First-principles data

Compound	Space group	Functional	Remark	Result	experimental value
Sm₄Co₃Ga₁₆	P4/mmm	r2SCAN	-	bulk modulus 94 GPa	-
Gd₂CoSn₄	Amm2	r2SCAN	-	shear modulus 37 GPa; Young's modulus 95 GPa	-
CaCu₄In	F-43m	r2SCAN	-	volume 15.5 Å³ per atom	-
Sr₂P₂Se₆	P2₁/c	derived from DFT (r²SCAN)	-	band gap of the r2SCAN run from which G0W0 starts 2.64 eV	-
NaLiV₂O₆(021) slab	C2/c	r2SCAN	-	surface energy 0.45 J/m²	-
C₁₆H₁₅N₃	P-1	G0W0 with the Bethe-Salpeter equation (from r²SCAN)	-	theoretical optical gap by G0W0 and the Bethe-Salpeter equation 3.14 eV; energy of the lowest direct exciton by G0W0 and the Bethe-Salpeter equation 3.14 eV; theoretical binding energy of the exciton that the optical gap counts 1.15 eV; binding energy of the lowest singlet exciton on G0W0's levels 1.15 eV	-
NaP4N7	C2/c	HSE06	-	theoretical least direct gap 5.78 eV	-
orthorhombic YVO₃(201) slab	-	r2SCAN	may be polar	surface energy 1.60 J/m²	-
Ba2NbO3N	Cmcm	r2SCAN	-	bulk modulus 113 GPa	-
NaIn₈(100) slab	I4/mmm	r2SCAN	-	work function 3.53 eV	-
AuScS₂	R-3m	HSE06	-	theoretical band gap 2.15 eV	-
Cr3Si-type Nb₃Pt(110) slab	-	r2SCAN	-	work function 3.99 eV	-
InO(OH)	Pmn2₁	the Wannier-Mott model (on r²SCAN's masses and permittivity)	-	binding energy of the exciton by the Wannier-Mott model 0.199 eV; radius of the exciton by the Wannier-Mott model 9.4 Å	-
CaRh₅As₃(001) slab	Cmcm	r2SCAN	-	surface energy 1.23 J/m²	-
wurtzite-derived Mg2SbN3	Cmc21	AFQMC on cohesion (with the RPA's size correction)	-	cohesive energy by AFQMC 3.95 eV per atom; share of the cohesive energy that comes from correlation 53 %	-
Cs₂MoS₄	Pnma	r²SCAN+rVV10	-	volume 32.7 Å³ per atom	volume 33.24 Å³/atom (diffraction)
CaPbTe₂	P4/mmm	AFQMC on cohesion (with the RPA's size correction)	-	cohesive energy by AFQMC 3.617 eV per atom; share of the cohesive energy that comes from correlation 43 %	-
Si₇C	P-43m	r2SCAN	-	shear modulus 82 GPa; Young's modulus 198 GPa	-
Nb₂Cu₂Be₁₅	R-3m	r2SCAN	-	density 4.24 g/cm³; energy above competing phases 2 meV/atom; cohesive energy 4.30 eV/atom; states at Fermi level 0.21 per eV per atom	-
HfAu₃	Pmmn	r2SCAN	-	formation energy -0.52 eV per atom	-
MnBO₃	C2/c	HSE06	-	largest atomic moment 3.32 μB; magnetisation 0.00 T; lead of parallel spins over the best other order -11 meV per magnetic atom	-
AlSiO₃	P-31m	PBE0	-	volume 10.7 Å³ per atom	-
CaAlSiH	P3m1	diffusion Monte Carlo on cohesion (with LDA's fixed nodes, against r²SCAN)	-	correction by diffusion Monte Carlo to the cohesive energy -0.11 eV per atom	-
Ag₃P₁₁(11-1) slab	Cm	r2SCAN	may be polar	surface energy 0.49 J/m²	-